[GGA-PBEsol] NiPt3GeSi3 [Pm, monoclinic], +2% uniaxial strain parallel to [001]: mean atomic volume = 14.6 Å³/atom
[PBE+U] NdEuC12 [Fm-3m, cubic]: mean atomic volume = 9.9 Å³/atom
[DFT-LDA] Bi2Pt [P31m, trigonal]: DOS within ~0.2 eV of E_F = 0.380 states/eV per atom
[DFT-LDA] NiPd [R-3m, rhombohedral]: net spin moment = 0.51 Bohr magnetons per atom
[SevenNet-l3i5 (machine-learned potential)] TiMoCoAl5 [P4/mmm], +0.5% uniaxial strain along [100]: energy difference ΔE with respect to the unstrained lattice = 0.007 meV per atom, axial stress under uniaxial loading (tensile positive) = 0.027 GPa
[BLYP] Ti2HfPb3O9 [Cmmm, orthorhombic], under 2 GPa (remark: doubtful): orientationally averaged effective hole mass (harmonic average) = 0.526 m_e
[GGA-PBE] Re2WS3Se3, two-dimensional structure, -1% in-plane biaxial strain: calculated lowest direct band-gap energy E_dir = 0.458 eV
[GGA-PBEsol] Sn2FeNaO6 [C2/c, monoclinic] (remark: not the ground state): maximum site-projected spin moment = 3.978 μ_B
[MACE-MPA-0 (machine-learned potential)] SnPbSSe [R3m] (remark: without LO-TO splitting): top zone-centre optical mode = 177 cm-1
[GGA-PBEsol] Hg4MgS5 [I-4, tetragonal]: calculated lowest direct band-gap energy E_dir = 0.176 eV
[Tersoff (force field)] GeSi3 [R3m, rhombohedral], (0001)-plane biaxial strain: +0.75% (remark: without LO-TO splitting): top zone-centre optical mode = 508 cm-1 [measured: Si0.75Ge0.25 (diamond-type random alloy, Fd-3m): highest zone-centre phonon 502 cm⁻¹ (film, 300 K, Raman scattering)]
[r²SCAN] Al2TaTi5C4 [P3m1, trigonal], (0001)-plane biaxial strain: -1.2%: mean atomic volume = 12.5 Å³/atom